Simulation summary

When BaH2 (Pnma) is measured, the volume is 18.54 Å³/atom (diffraction). Within r2SCAN meta-GGA, barium hydride (BaH<sub>2</sub>) (P6<sub>3</sub>/mmc) is found to have a V/N of 17.1 Å³/atom. LiHgB<sub>3</sub>O<sub>6</sub> (P2<sub>1</sub>/c) was studied in HSE06 hybrid DFT, where its V/N equals 11.7 Å³/atom. Li<sub>2</sub>GeSiO<sub>5</sub> (Cm) was studied in r²SCAN+rVV10, where its V/N equals 13.4 Å³/atom. copper niobium selenide (Cu<sub>3</sub>NbSe<sub>4</sub>) (I-42m) was studied in r²SCAN+rVV10, where its V/N equals 21.5 Å³/atom. Within r2SCAN meta-GGA, ZrNi<sub>2</sub>Ga<sub>5</sub> (I4/mmm) is found to have a V/N of 14.5 Å³/atom. CdSb<sub>2</sub>Br<sub>2</sub> (P-3m1) (spin polarisation off) was studied in rev-vdW-DF2, where its V/N equals 32.2 Å³/atom. Within r2SCAN meta-GGA, ScIrSi<sub>2</sub> (Pnma) is found to have a V/N of 15.2 Å³/atom. BaCa<sub>3</sub>Hg<sub>4</sub> (P4/mmm) was studied in r2SCAN meta-GGA, where its V/N equals 28.6 Å³/atom. As measured, ZnAl2Se4 (I-4) has a volume of 23.58 Å³/atom (diffraction). Within r2SCAN meta-GGA, spinel zinc aluminum selenide is found to have a V/N of 21.2 Å³/atom. Within r²SCAN+rVV10, cesium calcium iodide (CsCaI<sub>3</sub>) (Pm-3m) is found to have a V/N of 45.6 Å³/atom. Within r2SCAN meta-GGA, Sr<sub>2</sub>CdZn<sub>3</sub>O<sub>6</sub> (P1) is found to have a V/N of 15.0 Å³/atom. NaLaTiO<sub>4</sub> (P4/nmm) was studied in HSE06 hybrid DFT, where its V/N equals 13.2 Å³/atom. LiCuF<sub>4</sub> (Cmmm) was studied in r2SCAN meta-GGA, where its V/N equals 10.3 Å³/atom. Within DFT-LDA, ThAsS (P4/nmm) is found to have a V/N of 21.3 Å³/atom. Within r²SCAN+rVV10, Ga2Al2SbAs3 (Fmm2) is found to have a V/N of 24.1 Å³/atom. Ba<sub>2</sub>AgF<sub>7</sub> (C2/m) was studied in r²SCAN+rVV10, where its V/N equals 16.4 Å³/atom.